DFT results

When Ge2 Lu1 Ni2 (I4/mmm, No. 139) is calculated with PET-OMat-S (machine-learned potential), the ΔHf is -0.64 eV atom⁻¹.
We ran PET-OMat-S (machine-learned potential) on C1 Nb1 Ta1 (P3m1, No. 156) ((1+1) SL) and found that its ΔHf is -0.57 eV atom⁻¹.
When ThCr2Si2-type LaPd₂As₂ is calculated with r2SCAN+SOC (remark: doubtful: it includes the strain energy of another functional's geometry), the ΔHf is -1.00 eV atom⁻¹.
We ran GGA-PBEsol on N3 Ti1 Zr2 (P-3m1, No. 164) and found that its ΔHf is -1.89 eV atom⁻¹.
When SrCd2P2 (P-3m1) is calculated with GGA-PBEsol, the ΔHf is -0.61 eV atom⁻¹.
We ran GGA-PBEsol on ordered KMgSb₀.₂₅P₀.₇₅ (I4mm, No. 107) and found that its ΔHf is -0.62 eV atom⁻¹.
When galena (PbS) is calculated with WC, the ΔHf is -0.56 eV atom⁻¹. In experiments on it, the formation enthalpy is -100 kJ/mol, or -0.518 eV/atom (298 K).
When YGa2 (P6/mmm) is calculated with GGA-PBE (remark: doubtful: it includes the strain energy of another functional's geometry), the ΔHf is -0.66 eV atom⁻¹. When YGa2 (P6/mmm) is measured, the formation enthalpy is -204 kJ/mol (give or take 0.024, by direct synthesis calorimetry).
We ran LDA on Al3 Co1 Ni1 Ru1 (P4mm, No. 99) and found that its ΔHf is -0.67 eV atom⁻¹.
When O1 Zn1 is calculated with GGA-PBEsol, the ΔHf is -1.49 eV atom⁻¹. In experiments on it, the formation enthalpy is -83.17 kcal/mol (powder, 298 K, inactive, BET 0.5 m2/g).
When N2 Ta1 Zr1 (P-6m2, No. 187) is calculated with GGA-PBEsol, the ΔHf is -1.57 eV atom⁻¹.
We ran GGA-PBEsol on Ba2CuO2Cl (R-3m) and found that its ΔHf is -2.19 eV atom⁻¹.